1. Pb₂HgSn₃Se₆ (C2/m, #12), -2% strain applied along the [010] axis: PET-MAD-S 1.6 (machine-learned potential) volume 28.4 Å³ per atom
2. Sc₃InAl₂N₆ (P3̄m1, #164): PBEsol volume 10.4 Å³ per atom
3. WPtCd (P4/nmm, #129), under biaxial strain of +1.5% in the (001) plane: HSE06 volume 17.2 Å³ per atom
4. TiS (P6̄m2, #187): optB88-vdW volume 15.0 Å³ per atom [experiment: TiS (R-3m): volume = 14.86 Å³/atom (diffraction)]
5. ZnPdNiIn (F-43m): PBEsol volume 14.5 Å³ per atom
6. R-Nb₂O₅ (C2/m, #12), +2% strain applied along the [010] axis: r2SCAN volume 14.1 Å³ per atom [experiment: unstrained Nb2O5 (C2/m): volume = 14.64 Å³/atom (diffraction)]
7. Cs₂RbKCl₃F (Pm, #6): r2SCAN volume 35.1 Å³ per atom
8. Fe2RuCd3 (P4/mmm): PBEsol volume 15.5 Å³ per atom
9. KTlPb2Br6 (R3): r2SCAN volume 38.6 Å³ per atom
10. ordered ZrTa₀.₅Nb₀.₅Ge (Immm, #71), under biaxial strain of -1.5% in the (001) plane: PET-OMat-S (machine-learned potential) volume 18.4 Å³ per atom
11. MoGeO₂ (R3̄m, #166): PBEsol volume 11.7 Å³ per atom
12. CaAg₄P₂ (Cmmm, #65), pressurized to 5 GPa: MACE-MPA-0 (machine-learned potential) volume 17.7 Å³ per atom